Calculated properties

NaTi2O4 (No. 63) was studied in r2SCAN, where its volume equals 10.2 Å³ per atom. Measurements on NaTi2O4 (Pnma) find a volume of 10.51 Å³/atom (diffraction).

BaNiS2 (No. 129) was studied in r2SCAN, where its volume equals 22.4 Å³ per atom. As measured, it has a volume of 21.82 Å³/atom (diffraction).

Cs3InSn4 (No. 36) was studied in r2SCAN, where its volume equals 48.6 Å³ per atom.

TaSCl (No. 160) was studied in r2SCAN, where its volume equals 20.1 Å³ per atom.

Within r2SCAN, LiAlTe2 (No. 122) is found to have a volume of 30.2 Å³ per atom.

Within PBE, LuSc3(BO3)4 (No. 155) is found to have a volume of 10.7 Å³ per atom.

Within r2SCAN, Sc3Co2NiC3 (No. 66) (no spin) is found to have a volume of 12.8 Å³ per atom.

CaGd2TlN (P4/mmm) was studied in r2SCAN, where its volume equals 23.2 Å³ per atom.

Within r2SCAN, Ca3B2N4 (C2/m) is found to have a volume of 13.6 Å³ per atom.

Within r2SCAN, K3Cu8S6 (No. 12) is found to have a volume of 18.3 Å³ per atom. As measured, it has a volume of 18.72 Å³/atom (diffraction).

ilmenite-type MgGeO3 was studied in r2SCAN, where its volume equals 9.7 Å³ per atom. When it is measured, the volume is 9.67 Å³/atom (diffraction).

Cd(OH)2 (Pmn21) was studied in r2SCAN+D4, where its volume equals 9.7 Å³ per atom. In the lab, Cd(OH)2 (Cm) shows a volume of 9.85 Å³/atom (diffraction).

BaSrSnS4 (Ama2) was studied in PBE, where its volume equals 29.6 Å³ per atom.

Within r2SCAN, K3Cu3FeF12 (No. 148) is found to have a volume of 13.6 Å³ per atom.

Within r2SCAN, CuOsO4 (No. 13) is found to have a volume of 10.5 Å³ per atom.

Within r2SCAN+rVV10, Bi6Mg3Te2Br8 (P-1) is found to have a volume of 31.6 Å³ per atom.

Within r2SCAN, NaSbTe2 (No. 186) is found to have a volume of 31.8 Å³ per atom.

Cr2SiO5 (No. 141) was studied in r2SCAN, where its volume equals 10.8 Å³ per atom.

Within r2SCAN+U, K2Tl2Ni3Cl10 (I4/mmm) is found to have a volume of 23.9 Å³ per atom.

Rb3Mg4Sb5O18 (C2) (no spin) was studied in r2SCAN+rVV10, where its volume equals 16.5 Å³ per atom.

CoOsIr (No. 164) was studied in PBEsol, where its volume equals 13.0 Å³ per atom.

La4BiO4Cl (No. 65) was studied in r2SCAN+rVV10, where its volume equals 21.9 Å³ per atom.

Bi2MnS4 (No. 12) was studied in r2SCAN+rVV10, where its volume equals 23.3 Å³ per atom.

Within r2SCAN, Li2V(PO4)F2 (C2) is found to have a volume of 9.8 Å³ per atom.